crystal, space group, system, method, remark, result, lab value
TiIr₆Rh, "Fm3̄m, no. 225", -, DFT-r2SCAN, -, λ 0.368; electronic mean free path at room temperature 7.858 nm, -
Ca4SbTe2Cl, I4/mmm, -, PET-MAD-S 1.6 (machine-learned potential), -, V/N 31 Å³ per atom, -
V₂ZnCu, "P4mm, no. 99", lattice parameters set to V₂AuCu values, DFT-PBEsol, -, ab-plane electron-phonon resistivity at room temperature 31.26 μΩ·cm; c-axis electron-phonon resistivity at room temperature 105.9 μΩ·cm; λ 0.884; electronic mean free path at room temperature 2.053 nm, -
ordered KBa₀.₅Sr₀.₅Sb, "P4̄m2, no. 115", -, DFT-r2SCAN, -, electron effective mass 0.24 mₑ, -
GaAl₂PAs₂, "Imm2, no. 44", -, DFT-PBEsol, without LO-TO splitting, highest Γ-point phonon frequency 423 cm^-1, -
NaAgSe, "Cmme, no. 67", lattice parameters set to NaAgS values, DD-RSH-CAM, -, calculated smallest direct gap 3.838 eV, -
A15 Nb₃Au, -, ε_biax = -1.5% in the (111) plane, DFT (LDA), -, V/N 17 Å³ per atom, unstrained Nb3Au (Pm-3n): volume 17.73 Å³/atom (diffraction)
Hf3Co6Al2In, Immm, -, DFT-r2SCAN, -, total magnetic moment per atom 0.3 μB/atom, -
Sc₂HfCdC, "P4/mmm, no. 123", -, DFT-PBEsol, -, elastic stiffness c33 279.1 GPa; elastic stiffness c44 84.79 GPa; free-carrier plasma energy averaged over all directions 1.780 eV; Drude plasma frequency for light polarized in the basal plane 1.661 eV; ω_p ∥ c 1.995 eV; ρ_0λ averaged over transport directions 32.86 10⁻¹⁶ Ω m², -
HfMo₄, "R3̄m, no. 166", -, DFT-PBEsol, -, "elastic stiffness c33 330.0 GPa; elastic stiffness c44 116.2 GPa; ν_VRH 0.319; speed of sound (longitudinal, polycrystalline) 5.610 km s⁻¹; aggregate shear-wave velocity V_S 2.890 km s⁻¹; Debye temperature Θ_D from the average sound velocity 381.2 K", -
ordered CdSn₀.₅Si₀.₅N₂, "I4̄, no. 82", -, DFT (LDA), -, calculated energy band gap 0.6 eV, -
ZrAl₂, "P6/mmm, no. 191", -1.5% strain applied along the [11̄00] axis, HSEsol, -, V/N 17 Å³ per atom, -
LaHf₂Hg₃In₆, "C2/m, no. 12", -, AM05, -, calculated energy band gap 0.0 eV, -
rhombohedral KNbO₃, -, -, SevenNet-l3i5 (machine-learned potential), -, V/N 14 Å³ per atom, KNbO3 (P4mm): volume 12.98 Å³/atom (diffraction)
GaAl₆BN₈, "F4̄3m, no. 216", at p = 4.5 GPa, revTPSS, -, calculated smallest direct gap 3.147 eV, -
ordered RbSi₀.₅Ge₀.₅H₃, "Pm, no. 6", -, DFT-HSE06, -, calculated energy band gap 3.0 eV, -
Si₂CSn, "Fmm2, no. 42", -, PET-MAD-S 1.6 (machine-learned potential), -, E_f 0.4 eV/atom, -
beta-CuAlO₂, -, -, DFT-HSE06, without LO-TO splitting, highest Γ-point phonon frequency 836 cm^-1, "CuAlO2 (delafossite 3R, R-3m): highest zone-centre phonon 773 cm⁻¹ (powder, 300 K, Raman spectroscopy)"
SrMgBeN₂, "I4mm, no. 107", -, MACE-MPA-0 (machine-learned potential), -, softest optical mode frequency at q = 0 (negative if unstable) -206.0 cm^-1, -
Rb₂AuAs, "Cmcm, no. 63", -, DFT-HSE06, -, softest optical mode frequency at q = 0 (negative if unstable) 38.22 cm^-1, -
KCO₃, "R3̄c, no. 167", -, DFT (LDA), "doubtful: the average over energy may be far from the value at the Fermi level itself, and can even change the other way", density of states within about 0.2 eV of the Fermi energy 1.078 states/eV per atom, -
Zr₃W₃Ge₂Si, "P6̄2m, no. 189", -, MACE-MPA-0 (machine-learned potential), -, softest optical mode frequency at q = 0 (negative if unstable) 92.38 cm^-1, -
Ba2Sn3O8, C2/m, -, DFT-HSE06, -, calculated energy band gap 3.9 eV, -
ordered In₀.₅Ga₀.₅As₀.₅P₀.₅, "P4̄m2, no. 115", -0.75% strain applied along the [001] axis, r²SCAN+D3(BJ)-ATM, -, calculated smallest direct gap 0.925 eV, -